DFT results

At the PBE level, GeSi<sub>2</sub>N<sub>4</sub> (P2<sub>1</sub>/m) (under biaxial strain of +0.5% in the (100) plane) shows a cell volume per atom of 11.3 Å^3/atom.
According to GFN1-xTB (tight binding), ordered Sn<sub>0.25</sub>Ge<sub>0.625</sub>Si<sub>0.125</sub> (R3m) (under biaxial strain of -2% in the (0001) plane) has a cell volume per atom of 25.4 Å^3/atom.
At the PBEsol level, a two-dimensional structure of ordered Hf<sub>0.5</sub>Zr<sub>0.5</sub>S<sub>2</sub> (uniaxial strain ε<sub>xx</sub> = +0.8%, x ∥ shortest lattice vector) shows an ionization energy of 6.33 eV.
At the SCAN level, CrWTaAsP<sub>2</sub> (Cm) (cell parameters taken from TaWMoAsP<sub>2</sub>) shows a DOS within ~0.4 eV of E<sub>F</sub> of 0.516 states/eV per atom.
According to HSE06, GeSnSSe (R3m) (+2% biaxial strain in the (0001) plane, other dimensions held) has a calculated direct band gap of 0.382 eV.
At the PBEsol level, Ga<sub>2</sub>Cr<sub>3</sub>V<sub>3</sub> (Pmm2) (sheared by +3.38% between the [001] and [010] axes) shows a calculated E<sub>g</sub> of 0.00 eV.
At the PBEsol level, Sn<sub>6</sub>SSe<sub>2</sub>Te<sub>3</sub> (C2/m) (under biaxial strain of +2% in the (001) plane) shows a lattice constant a of 7.612 Å, a unit-cell parameter b of 13.19 Å, a cell length c of 7.288 Å, a D<sub>calc</sub> of 6.224 g/cm^3, an average nearest-neighbor distance of 2.992 Å and a shortest Se nearest-neighbour distance of 2.995 Å.
At the PET-OMat-S (machine-learned potential) level, As2Sb2SeSTe4 (Imm2) shows a frequency of the lowest Γ-point optical mode (negative values denote imaginary frequencies) of -102.2 1/cm.
At the r2SCAN level, ordered Hf<sub>0.25</sub>Zr<sub>0.25</sub>Ti<sub>0.5</sub>Si<sub>2</sub> (Amm2) (+2% (001) biaxial strain, out-of-plane dimension fixed) shows a DOS within ~0.4 eV of E<sub>F</sub> of 0.265 states/eV per atom, an E<sub>strained</sub> − E<sub>unstrained</sub> of 13.72 meV/atom and a mean biaxial stress (tension positive) of 6.846 GPa.
At the PBE+D3(BJ) level, Bi<sub>2</sub>Te<sub>2</sub>Se (R-3m) (under biaxial strain of -1.5% in the (0001) plane) shows a perpendicular strain ε<sub>⊥</sub> along the (0001) normal of 1.671 %.
At the HSE06@PBE level, Zr<sub>3</sub>GeO<sub>8</sub> (Cmmm) (cell parameters taken from Sn<sub>3</sub>GeO<sub>8</sub>) shows a calculated E<sub>g</sub> of 4.21 eV.
At the PET-OMAD-S (machine-learned potential) level, Zr<sub>2</sub>PbBaO<sub>6</sub> (I4mm) (under biaxial strain of -1.6% in the (001) plane) shows an E<sub>strained</sub> − E<sub>unstrained</sub> of 6.157 meV/atom and a mean biaxial stress (tension positive) of -4.171 GPa.
According to PBE0@PBE, a two-dimensional structure of ZrS<sub>2</sub> (uniaxial strain ε<sub>xx</sub> = -0.75%, x ∥ shortest lattice vector) has a calculated E<sub>g</sub> of 2.80 eV.
At the SevenNet-l3i5 (machine-learned potential) level, rock-salt RbBr (Fm-3m) (+2% (001) biaxial strain, out-of-plane dimension fixed) shows an E<sub>strained</sub> − E<sub>unstrained</sub> of 3.017 meV/atom and a mean biaxial stress (tension positive) of 0.519 GPa.
According to GW (G₀W₀@PBE), NaNO<sub>3</sub> (R32) has a calculated direct band gap of 7.829 eV.
At the SevenNet-l3i5 (machine-learned potential) level, SnGeSi2O8 (C2) (+2% uniaxial strain along [100], other dimensions held) shows an E<sub>strained</sub> − E<sub>unstrained</sub> of 0.630 meV/atom and a uniaxial stress (tension positive) of 0.625 GPa.
At the SevenNet-l3i5 (machine-learned potential) level, CuAg<sub>2</sub>Mo<sub>2</sub> (I4mm) (sheared by +6.75% between the [100] and [001] axes) shows an E<sub>strained</sub> − E<sub>unstrained</sub> of 18.83 meV/atom and a τ<sub>shear</sub> of 5.789 GPa.
According to HSE06, AuBO<sub>2</sub> (R-3m) has a calculated E<sub>g</sub> of 0.00 eV.
At the rev-vdW-DF2 level, ordered GeS<sub>0.5</sub>Se<sub>0.5</sub> (Pmn2<sub>1</sub>) (under biaxial strain of +0.8% in the (010) plane) shows a calculated direct band gap of 1.106 eV. As measured, unstrained GeS0.5Se0.5 (alloy, Pnma) has a smallest direct gap of 1.38 eV (polarised absorption and photoreflectance).
At the PBEsol level, Heusler Co<sub>2</sub>MnSb shows a bulk modulus of 180 GPa.
At the GFN1-xTB (tight binding) level, ordered W<sub>0.5</sub>Mo<sub>0.5</sub>S<sub>2</sub> (R3m) (uniaxial strain ε = +1% along [11-20]) (remark: doubtful: it relaxed to a cell whose proportions differ from the given one's by over 8%) shows an average electron effective mass of 0.84 m_0.
According to PBE, 3R delafossite CuYO<sub>2</sub> (+1% strain along the [0001] axis, no transverse cell relaxation) (remark: without LO-TO splitting) has a maximum zone-center phonon frequency (no LO-TO splitting) of 636 1/cm.
At the HSE06@PBE level, ordered Ge<sub>0.2</sub>Si<sub>0.8</sub>C (Cm) (P = 12 GPa) shows a calculated direct band gap of 2.911 eV.
According to PBEsol, Ti<sub>2</sub>N<sub>2</sub>O (Cmc2<sub>1</sub>) (+1.5% strain along the [100] axis, no transverse cell relaxation) has an average nearest-neighbor distance of 1.851 Å, a shortest O nearest-neighbour distance of 1.821 Å and a maximum distance from O to its first-shell neighbors of 1.821 Å.
At the r2SCAN level, GaN (cell parameters taken from AlN) shows a calculated direct band gap of 3.131 eV. Experimentally, unstrained GaN (P63mc) has a band gap of 3.4 eV (bulk).
At the HSE06 level, a sheet of GaTe shows a calculated E<sub>g</sub> of 2.11 eV.
At the PBE+D3(BJ) level, ordered In<sub>0.75</sub>Ga<sub>0.25</sub>Se<sub>0.5</sub>S<sub>0.5</sub> (P3m1) (P = 1.5 GPa) shows a cell volume per atom of 25.3 Å^3/atom.
According to PBEsol, ordered Cd<sub>0.5</sub>Mg<sub>0.5</sub>S<sub>0.5</sub>Se<sub>0.5</sub> (P3m1) has an average electron effective mass of 0.16 m_0.
According to MACE-MPA-0 (machine-learned potential), Ta<sub>2</sub>HfNiO<sub>8</sub> (P2) has a bulk modulus of 171 GPa.
According to TPSS, ordered Sn<sub>0.5</sub>Si<sub>0.5</sub>O<sub>2</sub> (Pc) (under biaxial strain of +1% in the (001) plane) has an E<sub>strained</sub> − E<sub>unstrained</sub> of 0.502 meV/atom and a mean biaxial stress (tension positive) of 0.774 GPa.
According to MACE-MPA-0 (machine-learned potential), ordered PdSi<sub>0.25</sub>Ge<sub>0.75</sub> (Pm) (remark: without LO-TO splitting) has a maximum zone-center phonon frequency (no LO-TO splitting) of 290 1/cm.
According to LDA, FePd (R-3m) has a DOS within ~0.2 eV of E<sub>F</sub> of 0.836 states/eV per atom, a mean Fermi velocity ⟨v<sub>F</sub>⟩ of 3.955 10⁵ m/s, a degree of spin polarisation around E<sub>F</sub> of -67.35 % and a maximum site-projected spin moment of 2.815 μ_B. When FePd (P4/mmm) is measured, the ordered moment is 3.01 μB (for Fe, extrapolated from room temperature to 0 K, by neutron diffraction).